1. Ta4Hf3Ba8O24 (110) (I4/mmm): DFT-r2SCAN surface formation energy 1.18 J/m²
2. LiMgBeSi2B11 (Cmc21): the study of doping limits (r²SCAN, against HSE06's band edges) p-type Fermi-level pinning energy above the valence-band maximum 1.23 eV, depth of the n-type pinning level below the bottom of the conduction band 0.66 eV, lower of the n-type and p-type doping limits 0.66 eV
3. LiMg2Pt (Fm-3m): DFT-r2SCAN volumetric mass density 6.41 g cm⁻³, decomposition energy ΔE_d (compound minus competing phases) -48 meV/atom, E_coh 3.32 eV per atom, density of states at the Fermi level 0.35 per eV per atom
4. CrIn2Te4 (C2): DFT-r2SCAN (remark: the magnetic order is undecided) highest magnetic moment on any atom 3.63 μB, saturation magnetization 0.00 T, ferromagnetic stabilization energy relative to the lowest competing magnetic order -1 meV per magnetic atom
5. AgInHfS4 (P4122): r²SCAN+rVV10 net spin moment 0.00 Bohr magnetons per atom
6. Ga2Pd4RhGe (110) (Pbam): r²SCAN+rVV10 surface formation energy 1.57 J/m²
7. K2TeSe3 (P213): r²SCAN+rVV10 shear modulus G 7 GPa, E-modulus 18 GPa
8. tetragonal bismuth chloride oxide (P4/nmm): DFT-r2SCAN volumetric mass density 7.53 g cm⁻³, decomposition energy ΔE_d (compound minus competing phases) -98 meV/atom, E_coh 3.56 eV per atom [expt.: density 7.717 g/cm³ (tetragonal, E0_1 type)]
9. SrSmSbS4 (Pnma): r²SCAN+rVV10 volume per atom 24.1 Å³/atom
10. Ce2Tl2O7 (Fd-3m): DFT-r2SCAN shear modulus G 40 GPa, E-modulus 110 GPa
11. Sn2TaSc2N2 (0001) (P-6m2): DFT-r2SCAN surface formation energy 0.62 J/m²
12. Nb4TbS8 (0001) (P63/mmc): RPBE non-dissociative CO2 adsorption energy with the RPBE functional -1.01 eV
13. V11IrMg6O36 (Cm): DFT-r2SCAN (remark: the magnetic order is undecided) highest magnetic moment on any atom 0.67 μB, saturation magnetization 0.04 T, ferromagnetic stabilization energy relative to the lowest competing magnetic order 0.0 meV per magnetic atom
14. ZnDyCsSe3 (Cmcm): r²SCAN+rVV10 volume per atom 29.5 Å³/atom [expt.: volume 29.59 Å³/atom (153 K, diffraction)]
15. Ti8C7 (P4332), dilute solid solution of copper: DFT-r2SCAN volume change per Cu solute atom 9.2 Å3, ΔH_sol(saturation) − ΔH_sol(elemental reference) 0.00 eV
16. LaCu3Ni4O12 (Im-3), (411) surface: DFT-r2SCAN surface formation energy 1.58 J/m²
17. Sr4SiTeSe (Pnma): r²SCAN+rVV10 bulk modulus B 28 GPa
18. Co2Ni2Pt5 (C2/m): DFT-r2SCAN volume per atom 13.6 Å³/atom
19. Ti19CuN20 (Imma): DFT-r2SCAN volume per atom 9.5 Å³/atom
20. Nb2Tl4S11 (C2): DFT-r2SCAN shear modulus G 6 GPa, E-modulus 15 GPa
21. Mg3LuCaLiN4 (Pm): r²SCAN+U ΔSCF, scaled to measurement predicted lowest Ce³⁺ 4f → 5d excitation energy 1.59 eV
22. AlB2-type MnB2 (P6/mmm): DFT-r2SCAN bulk modulus B 196 GPa [expt.: bulk modulus 169.9 GPa (powder, X-ray diffraction in a diamond anvil cell)]
23. AgBa4Na3Te4F4 (P-42m), K on the Ba site (K_Ba): the study of a defect (r²SCAN+rVV10, against HSE06's band edges) formation energy of the defect with the Fermi level at mid-gap, under growth conditions that favour it -0.20 eV
24. NdAgCl4 (P-1): r²SCAN+rVV10 volume per atom 25.5 Å³/atom